crystal & space group & case & expt. & functional & result \\
\hline
scandium oxysulfide & P$\bar{3}$m1, no. 164 & uniaxially strained by -3% along [0001] & - & LDA & calculated minimum direct band gap 2.849 eV \\
PbMg$_{2}$S$_{2}$Se & Cmc2$_{1}$, no. 36 & - & - & rSCAN & calculated minimum direct band gap 2.450 eV \\
SrAg$_{2}$PbCl$_{6}$ & R$\bar{3}$, no. 148 & uniaxially strained by +1.5% along [1$\bar{1}$00], zero transverse strain & - & HSE06 & calculated minimum direct band gap 4.862 eV; E$_{strain}$ 0.773 meV/atom; uniaxial tensile stress (negative in compression) 0.552 GPa \\
monoclinic HfO2 & P21/c & - & smallest direct gap = 5.61 eV (monoclinic, powder, 300 K, diffuse reflectance) & OFR2 & calculated minimum direct band gap 4.165 eV \\
InGa$_{2}$AlSb$_{4}$ & P$\bar{4}$2m, no. 111 & (001) in-plane biaxial strain of +2% & - & CAM-B3LYP & calculated minimum direct band gap 2.516 eV; E$_{strain}$ 6.535 meV/atom; avg. in-plane stress (+ = tension) 1.753 GPa \\
B2PAs & P-4m2 & - & - & HSE06 & calculated minimum direct band gap 2.004 eV \\
Lu$_{3}$CuO$_{6}$ & P$\bar{1}$, no. 2 & uniaxially strained by +1% along [100] & - & DD-r2SCANH+SOC & calculated minimum direct band gap 2.736 eV \\
KRhTe$_{2}$ & P$\bar{3}$m1, no. 164 & - & - & PBEsol & calculated minimum direct band gap 0.799 eV \\
KHBr$_{2}$ & R$\bar{3}$m, no. 166 & uniaxially strained by -1.2% along [1$\bar{1}$00] & - & PBEsol & calculated minimum direct band gap 4.620 eV \\
Al$_{6}$PAs$_{5}$ & C222, no. 21 & (001) in-plane biaxial strain of -0.75% & - & DD-r2SCANH & calculated minimum direct band gap 2.298 eV \\
CdSiF$_{6}$ & Fm$\bar{3}$m, no. 225 & - & - & SCAN+rVV10 & calculated minimum direct band gap 5.957 eV \\
Hg2Zn2SSe3 & R3m & - & - & HSE06 & calculated minimum direct band gap 0.596 eV \\